Computed values

Task: estimate the SevenNet-l3i5+D3(BJ) (machine-learned potential) result for rhombohedral Zn2ZrTiO6 (R3) (remark: without LO-TO splitting).
Answer: top optical phonon 736 cm⁻¹

Task: estimate the DFT (r2SCAN) result for cubic cadmium oxide (Pm-3n).
Answer: lowest optical phonon at the zone centre (negative if imaginary) 47.37 cm⁻¹, mean lattice thermal conductivity at 300 K 5.312 W/(m K) and mean lattice thermal conductivity at 300 K with a single isotope of each element 5.394 W/(m K)

Q: What does DFT (r2SCAN) give for orthorhombic Si4GeSn3 (Cmm2) (+1.5% biaxial strain in the (001) plane)?
A: The longest distance from Si to its first shell of neighbours is 2.603 Å and the strain normal to the (001) plane is -1.216 %.

Task: estimate the DFT (r2SCAN) result for CuSiSbS (R3m).
Answer: bulk modulus 70 GPa

Task: estimate the MS-PBEl result for tetragonal Zr4IrGa (I422).
Answer: density of states within about 0.2 eV of the Fermi level 0.905 states/eV per atom

Task: estimate the DFT (r2SCAN) result for monoclinic Cd3Sn2Te5 (C2/m).
Answer: energy of formation -0.35 eV per atom

Task: estimate the DD-r2SCANH result for CaZnO2 (R-3m) (on the lattice of SrZnO2).
Answer: calculated band gap 4.80 eV

Task: estimate the AK13 result for Na2InGaTe4 (I-4).
Answer: mean electron mass 1.51 electron masses

Task: estimate the HSE12s result for tetragonal TiPtPd (P4/nmm).
Answer: density of states within about 0.2 eV of the Fermi level 0.414 states/eV per atom

Task: estimate the DFT-PBEsol result for orthorhombic Ca2Sn3 (Immm).
Answer: density of states within about 0.2 eV of the Fermi level 0.549 states/eV per atom, Drude plasma energy (mean over directions) 5.667 eV and resistivity times mean free path, ρλ (mean over directions) 13.59 10⁻¹⁶ Ω m²

Q: What does hybrid DFT (HSE06) give for cubic Fe3Ge (Fm-3m)?
A: The density of states within about 0.2 eV of the Fermi level is 0.749 states/eV per atom, the spin polarisation near the Fermi level is -71.98 % and the largest spin moment on one atom is 3.060 μB.
Measurements on Fe3Ge (Pm-3m) find an ordered moment of 2.2 μB (for Fe, magnetization and Mossbauer spectroscopy).

Task: estimate the PET-MAD-S 1.6 (machine-learned potential) result for trigonal In3NAs2 (P3m1) (+2% biaxial strain in the (10-10) plane).
Answer: lowest optical phonon at the zone centre (negative if imaginary) 38.51 cm⁻¹